Calculated properties

formula; symmetry; case; theory; calculated energy gap [eV]; experiment
BaAl2Te2Se2; Pnc2; -; GGA-PBEsol; 2.09; -
Al5Ga2Ag; #69; -; HSE06; 0.00; -
In2S2Se; I41md; -; r2SCAN+D4; 2.17; -
V2PbSrO8; #147; -; CAM-B3LYP+SOC; 7.01; -
BiAg5F8; #12; -; LDA; 1.32; -
hafnium germanate (HfGeO4); #65; (001) biaxial strain, ε = +3%; HSE06; 3.26; -
ordered GaAlTe1.5S1.5; #8; -; PBE0; 2.44; -
Al3Au4; #139; -; optB88-vdW; 0.00; -
PtTiGe; #186; -; HSE06; 0.00; -
ordered Al0.5Ga0.5Co; #225; -; HSE06; 0.00; -
Ba3SSe2; #71; -; DSH; 3.47; -
magnesium indium telluride (MgIn2Te4); #111; -; DD-r2SCANH; 1.87; -
Sn2AlZn3Y3La3; #44; -; r²SCAN; 0.00; -
ordered LiIn0.5Ga0.5O2; #82; -; DD-r2SCANH; 5.37; -
CaRh4P3; P4/mmm; -; GGA-PBEsol; 0.00; -
ordered Sr0.25Ca0.75O; #221; (001) biaxial strain, ε = +2%; RS-DDH; 5.89; -
Au2BaGe2; #139; -; HSE06; 0.00; -
TiSn2SiO6; #146; -; vdW-DF-cx; 1.46; -
GaCdSbTe; #160; (0001) biaxial strain, ε = +1.5%; B3PW91; 0.62; -
FeB-type titanium monoboride; -; -; PBEsol+DMFT; 0.00; band gap = 0 eV (a metal, no gap)
MgZn4S3Te2; Imm2; +2% uniaxial strain along [100]; vdW-DF3-opt1; 1.02; -
CuAu2PdIn; P3m1; -; LDA; 0.00; -
CaLuPO; #166; -; HSE06; 2.41; -
NaRbTe; #129; -; RS-DDH; 3.29; -
PtTa3N; #221; with the lattice vectors of V3PtN; revTPSS; 0.00; -
Ga3B2As5; #44; -; GGA-PBEsol; 0.47; -
Al4Sr2BaO9; #166; -; HSE06; 5.23; -
InCu2LaO4; #164; (0001) biaxial strain, ε = +1.5%; HISS+SOC; 2.35; -
Al4NAs2Sb; #82; -; evGW0@r2SCAN; 0.92; -
ordered Na0.25K0.75Br; #65; -; DSH; 7.54; -
zirconium(IV) sulfide (ZrS2); #166; (0001) biaxial strain, ε = +3%; GW (G0W0 from r2SCAN); 1.85; unstrained ZrS2 (1T octahedral layered, P-3m1): band gap = 1.68 eV
AlNi2Hf2Sb; #122; -; HSE06; 0.66; -